When α-elemental boron (biaxial ε∥ = -2.4%, (0001) plane) is calculated with OFR2, the atomic volume is 7 Å³/atom. As measured, unstrained B (R-3m) has a volume of 7.32 Å³/atom (diffraction).
When RhIr2P3I5Cl (Cm) is calculated with DFT (LDA), the atomic volume is 24 Å³/atom.
When InAl2NP2 (P3m1) (at 8 GPa) is calculated with DFT (r2SCAN), the atomic volume is 17 Å³/atom.
When magnesium niobium oxide (Mg2NbO3) (C2/m) is calculated with CHGNet 0.3.0 (machine-learned potential), the atomic volume is 10 Å³/atom.
When Cd3Mg3S2Se4 (P-3m1) is calculated with hybrid DFT (HSE06), the atomic volume is 21 Å³/atom.
When WGeO4 (I4_1md) is calculated with PET-OMAD-S (machine-learned potential), the atomic volume is 11 Å³/atom.
We ran hybrid DFT (HSE06) on zirconium palladium antimonide (Zr2PdSb3) (P-4m2) and found that its atomic volume is 22 Å³/atom.
When AlTe (aluminium monotelluride) (C2/m) is calculated with rMS-RPBEl, the atomic volume is 25 Å³/atom.
When rhodium zinc antimonide (Rh3Zn2Sb) (P-3m1) (+2% [11-20] uniaxial strain) is calculated with DFT (PBEsol), the atomic volume is 14 Å³/atom.
We ran hybrid DFT (HSE06) on the Ba-Sr-Ca compound Ba2SrCa (F-43m) and found that its atomic volume is 57 Å³/atom.
We ran vdW-DF3-opt2 on hafnium nickel silicide (HfNi2Si3) (P-4m2) and found that its atomic volume is 15 Å³/atom.
We ran DFT (r2SCAN) on GaIn6As3Sb4 (Cm) (under 1 GPa) and found that its atomic volume is 31 Å³/atom.